{"compound": "Y₃InS₆", "space_group": "No. 36", "system": "uniaxial strain ε = -0.75% along [100]", "method": "DFT-HSE06", "unit cell dimension a [Å]": 10.60, "length of lattice vector b [Å]": 13.39, "c-axis lattice parameter [Å]": 6.584, "D_calc [g/cm³]": 4.077, "average nearest-neighbor distance [Å]": 2.571, "shortest S–neighbor distance in the first coordination shell [Å]": 2.422}
{"compound": "CdSn₅Te₆", "space_group": "No. 12", "system": "+1% (001) biaxial strain", "method": "BLYP", "strain energy Es [meV per atom]": 1.213, "average in-plane stress (tensile positive) [GPa]": 0.552}
{"compound": "calcium orthovanadate", "space_group": "No. 5", "observed": "Ca3V2O8 (R3c): band gap = 3.55 eV (powder, UV-vis diffuse reflectance)", "method": "DFT-HSE06", "calculated lowest direct bandgap [eV]": 5.257}
{"compound": "Ta₈Cr", "space_group": "No. 139", "method": "BEEF-vdW", "average DOS within approximately ±0.2 eV of the Fermi level [states/eV per atom]": 1.325}